Simulation summary

CuCNTe (P63mc) by PBEsol+D3 => shear modulus (Hill average) 10.96 GPa, Young's modulus (Hill average) 30.46 GPa, elastic constant C11 50.76 GPa, elastic constant C12 36.29 GPa, elastic constant C13 29.79 GPa
Na3Ba2CaP2Sb (Amm2) by r2SCAN => mean electron mass 0.41 m_e
intermetallic ZrV (P4/nmm) by r2SCAN => resistivity from phonons at 300 K (in the basal plane) 35.92 μΩ cm, resistivity from phonons at 300 K (along c) 89.86 μΩ cm, electron-phonon coupling constant λ 0.654, electrons' mean free path at 300 K 2.693 nm
intermetallic MoAl5 (P-62m) by MS1 => volume 15.5 Å³/atom; vs lab value: MoAl5 (R-3c): volume = 15.47 Å³/atom (diffraction)
barium calcium phosphide (BaCa8P6) (R-3) by r2SCAN => elastic Debye temperature 326.5 K
ordered Hf0.5Ti0.5SeTe (P-3m1), under uniaxial strain of +1.5% in the [11-20] direction by HSE06+D3(BJ) => volume 24.0 Å³/atom
YGaCO (R-3m), uniaxial ε_[1-100] = -4.5%, ε_⊥ = 0 by r2SCAN (remark: without LO-TO splitting) => top optical phonon 694 cm-1
Mn2Fe2HfZrSi4 (C222) by r2SCAN => longest distance from Si to its first shell of neighbours 2.363 Å